Q: What does r2SCAN+rVV10 give for CdAlSbTe (R3m)?
A: The formation energy from the elements is -0.36 eV atom⁻¹.

Q: What does r2SCAN meta-GGA give for a neutral missing S atom (v$_\text{S}$) in CuCd$_2$GaS$_4$ (I$\bar{4}$) (S-rich regime)?
A: The formation energy is 2.92 eV.

Q: What does r2SCAN+rVV10 give for ZnAlBiTe (R3m)?
A: The cell volume per atom is 30.0 A^3/atom.

Task: estimate the r2SCANh result for Ga24TiGe5O48 (P2/m).
Answer: cell volume per atom 10.8 A^3/atom

Experiment gives ZrPdSb (Pnma) a volume of 19.17 Å³/atom (diffraction).
Task: estimate the DFT (PBEsol) result for ZrPdSb (Pnma) (compare: mixture).
Answer: PBEsol equilibrium volume 19.20 A^3/atom and E$_f$ (PBEsol) -0.806 eV atom⁻¹

Task: estimate the r2SCAN+rVV10 result for ScZr$_2$Te$_4$ (C2/m).
Answer: cell volume per atom 27.5 A^3/atom

Q: What does DFT-LDA give for HfTaAs (Pnma) (compare: mixture)?
A: The LDA equilibrium volume is 17.05 A^3/atom and the E$_{form}$ calculated within the LDA is -0.782 eV atom⁻¹.

Task: estimate the HSE06 hybrid DFT result for Ba$_7$FeNb$_4$V$_4$O$_{24}$ (C2).
Answer: volumetric mass density 6.26 g/cm³ and energy relative to competing phases 38 meV atom⁻¹

Q: What does DFT (PBEsol) give for ErCuGe (P63mc)?
A: The bulk modulus B$_0$ is 105 GPa.

Q: What does r2SCAN meta-GGA give for Ni3Sn-type La3Al (P63/mmc)?
A: The total magnetic moment per atom is 0.00 μB/atom.

Q: What does RPA, on RPBE's structures give for the BaPdAl(100) surface (Pbcm)?
A: The adsorption energy of CO in the random phase approximation is -0.89 eV.

Q: What does r2SCAN meta-GGA give for Sc$_3$CdC$_2$ (P6$_3$/mmc)?
A: The total magnetic moment per atom is 0.00 μB/atom.

Task: estimate the HSE06 hybrid DFT result for Pb2ZrTiO6 (P4mm).
Answer: calculated band-gap energy 3.48 eV

Q: What does HSE06 hybrid DFT give for BaLa$_2$Sc$_2$O$_7$ (I4/mmm)?
A: The calculated smallest direct gap is 5.05 eV and the calculated band gap in the presence of spin-orbit coupling is 4.91 eV.

Q: What does r2SCAN meta-GGA give for Ag$_2$Br$_3$ (R$\bar{3}$c) (remark: the magnetic order is undecided)?
A: The largest local moment is 0.16 μB, the magnetic polarization J is 0.07 T, the spin polarization ratio at the Fermi energy (absolute value) is 25 % and the ferromagnetic stabilization energy relative to the lowest competing magnetic order is 3 meV per magnetic atom.

Task: estimate the a search for surface states (r2SCAN+rVV10) result for Pb$_2$S$_5$ (P1) (remark: a learned potential puts a cut that couldn't be used 0.06 J/m² lower; a narrow gap among heavy atoms, without spin-orbit coupling).
Answer: calculated combined extension of occupied and unoccupied surface states into the gap 0.77 eV

Experimentally, ThB4 (P4/mbm) has a Young's modulus of 148 GPa (ThB4 type).
Task: estimate the r2SCAN meta-GGA result for ThB$_4$ (P4/mbm).
Answer: modulus of rigidity 187 GPa and E-modulus 431 GPa

Task: estimate the r2SCAN meta-GGA result for the Zr$_9$C$_4$O$_2$(20$\bar{3}$) surface (C2/m).
Answer: E$_{surf}$ 2.02 J m-2

Q: What does r2SCAN meta-GGA give for the Pr$_3$Sn(211) surface (Pm$\bar{3}$m)?
A: The work function Φ is 2.97 eV.

Task: estimate the a search for surface states (r2SCAN+rVV10) result for CuPt-ordered GaAlAs$_2$ (remark: may differ on a face or cut of like energy).
Answer: calculated band gap narrowing due to unoccupied surface states 0.18 eV, calculated energy by which filled surface states extend into the bandgap 0.00 eV and calculated combined extension of occupied and unoccupied surface states into the gap 0.18 eV

Task: estimate the r2SCAN, against HSE06's band edges result for the F interstitial (F$_\text{i}$) in GeS$_2$ (I$\bar{4}$2d).
Answer: donor CTL below the CB minimum 2.24 eV, acceptor energy level E$_A$ measured from the top of the valence band 1.46 eV and depth of the defect's deepest level from the nearer band edge 1.46 eV

Q: What does r2SCAN meta-GGA give for Nb$_6$Mo$_5$Ru (Immm)?
A: The formation energy from the elements is -0.19 eV atom⁻¹.

Task: estimate the HSE06 hybrid DFT result for La$_8$Ga$_7$RhO$_{24}$ (P$\bar{1}$).
Answer: volumetric mass density 7.30 g/cm³ and energy relative to competing phases 12 meV atom⁻¹

Q: What does r2SCAN meta-GGA give for Ta$_3$Co$_5$ (Cmcm)?
A: The volumetric mass density is 13.06 g/cm³, the energy relative to competing phases is 47 meV atom⁻¹, the cohesive energy per atom is 6.05 eV atom⁻¹ and the total DOS at the Fermi energy is 0.52 per eV per atom.